Simulation summary

PET-OMAD-S (machine-learned potential) gives SiGe7 [Cm] (+1% biaxial strain in the (010) plane) a volume of 23 Å³ per atom.
Experimentally, unstrained GeO2 (rutile, P42/mnm) has a band gap of 4.6 eV. r²SCAN predicts that GeO2 [Pccn, #56] (+1.5% equibiaxial strain in (001)) has a computed smallest direct gap of 3.801 eV.
In the lab, GeSe (Pnma) shows a smallest direct gap of 1.15 eV (single crystal, room-temperature absorption). LDA (VWN) predicts that GeSe [Cmcm] has a computed smallest direct gap of 0.607 eV.
WC gives CePtGa3 [I-4m2] a net magnetic moment of 0.1 μB per atom.
PBEsol gives Mo6C5 (molybdenum carbide) [C2/m, #12] (uniaxial strain ε = +2% along [100]) a density of states within about 0.4 eV of the Fermi level of 0.593 states/eV per atom, an energy relative to the unstrained cell of 4.023 meV/atom and a uniaxial stress, positive in tension of 6.075 GPa.
MS2 gives AuCuSb2 (gold copper antimonide) [P-3m1, #164] (remark: doubtful: it includes the strain energy of another functional's geometry) a formation energy of 0.0 eV per atom.
PBE gives LaYO3 (lanthanum yttrium oxide) [P3m1, #156] (+0.75% equibiaxial strain in (10-10)) a volume of 15 Å³ per atom.
PBEsol predicts that ordered Ga0.75Al0.25As [Pmm2, #25] (+2% equibiaxial strain in (100)) has a hole mass (harmonic mean over directions) of 0.077 m_e, an energy relative to the unstrained cell of 8.037 meV/atom and a mean in-plane stress, positive in tension of 2.863 GPa.
PET-MAD-S 1.6 (machine-learned potential) gives ordered NbAs0.25P0.75 [Cm, #8] (remark: without LO-TO splitting) a highest zone-center phonon frequency of 376 cm⁻¹.
r²SCAN predicts that NaCoMn2O6 (sodium cobalt manganese oxide) [C2/m, #12] has a largest spin moment on one atom of 2.940 μB.
PET-OMat-S (machine-learned potential) predicts that the Ni-Zn compound NiZn3 [Pm-3m, #221] has a longitudinal speed of sound in a polycrystal of 4.402 km/s, a transverse speed of sound in a polycrystal of 2.049 km/s and an elastic Debye temperature of 291.1 K.
PBE+U gives EuZnS2 (europium zinc sulfide) [Pnma, #62] a volume of 23 Å³ per atom.